Compound	Symmetry	System	measured	Functional	Cell volume per atom [Å3/atom]
Eu<sub>2</sub>InN	Cmcm, no. 63	-	-	r²SCAN	23.1
TlY<sub>2</sub>AsSe<sub>2</sub>	R-3m, no. 166	-	-	r²SCAN+rVV10	27.5
La3Rh2Te2	R-3m	-	-	PBE	29.4
CsCr2F6	C2/m	-	-	r²SCAN+U	16.1
RbTl<sub>4</sub>Cl<sub>5</sub>	P2<sub>1</sub>, no. 4	NSP calculation	-	r²SCAN+rVV10	31.2
UO<sub>2</sub>(OH)	I4/m, no. 87	-	-	r²SCAN+U	14.8
K<sub>2</sub>CoMnS<sub>4</sub>	F222, no. 22	-	-	r²SCAN	24.5
MgSeO<sub>3</sub>·H<sub>2</sub>O	Pmn2<sub>1</sub>, no. 31	-	-	r²SCAN+rVV10	11.9
Cs2Pd	P63/mmc	-	-	PBE	44.3
Pb2SbF7	C2/c	-	-	PBE	18.1
Li<sub>9</sub>Fe<sub>2</sub>Pd<sub>9</sub>	P4mm, no. 99	-	-	r²SCAN	13.2
RbNaRu<sub>2</sub>O<sub>6</sub>	R3, no. 146	-	-	r²SCAN	16.3
Ti<sub>3</sub>B<sub>8</sub>	C2/m, no. 12	-	-	PBE	8.2
LiRaTeF	P4/nmm, no. 129	-	-	HSE06	26.2
Cs<sub>3</sub>RbSn<sub>4</sub>	R3m, no. 160	-	-	r²SCAN	50.8
rock-salt LaAs	-	-	volume 29.09 Å³/atom (diffraction)	BEEF-vdW	30.1
ScIr2Sb	I4/mmm	-	-	r²SCAN	16.6
CaMgZnN<sub>2</sub>	P3m1, no. 156	-	-	HSE06	12.6
Mn<sub>2</sub>ReO<sub>7</sub>	R-3m, no. 166	-	-	r²SCAN	11.8
NdSbTe	P4/nmm, no. 129	-	-	r²SCAN+rVV10	29.8
Ba<sub>5</sub>SrO<sub>2</sub>(CO<sub>4</sub>)<sub>2</sub>	Pmc2<sub>1</sub>, no. 26	-	-	r²SCAN	15.7
WMo<sub>3</sub>O<sub>12</sub>	Pm, no. 6	-	-	r²SCAN	13.8
chalcopyrite TlCuSe<sub>2</sub>	-	-	volume 24.81 Å³/atom (diffraction)	r²SCAN+rVV10	25.2
SiP<sub>2</sub>O<sub>7</sub>	R-3, no. 148	-	SiP2O7 (P21/c): volume 11.01 Å³/atom (diffraction)	r²SCAN	11.6
ZnSe<sub>2</sub>	P-42<sub>1</sub>m, no. 113	-	-	r²SCAN+D4	24.5
cubic perovskite KMnF<sub>3</sub>	-	-	volume 14.70 Å³/atom (298 K, diffraction)	r²SCAN	14.7
CsSrPS<sub>4</sub>	P2<sub>1</sub>, no. 4	-	-	PBE	30.4
CuBe<sub>2</sub>Cr<sub>3</sub>O<sub>12</sub>	C2, no. 5	-	-	PBE	14.8
Li3Ni2O5	C2/m	-	-	r²SCAN	8.1
hexagonal Dy(OH)3	P63/m	-	volume 8.74 Å³/atom (diffraction)	r²SCAN	8.6
NaSr<sub>4</sub>As<sub>2</sub>Te	I4/mcm, no. 140	-	-	PBE	33.5
TiMo	Cmmm, no. 65	-	-	r²SCAN	15.9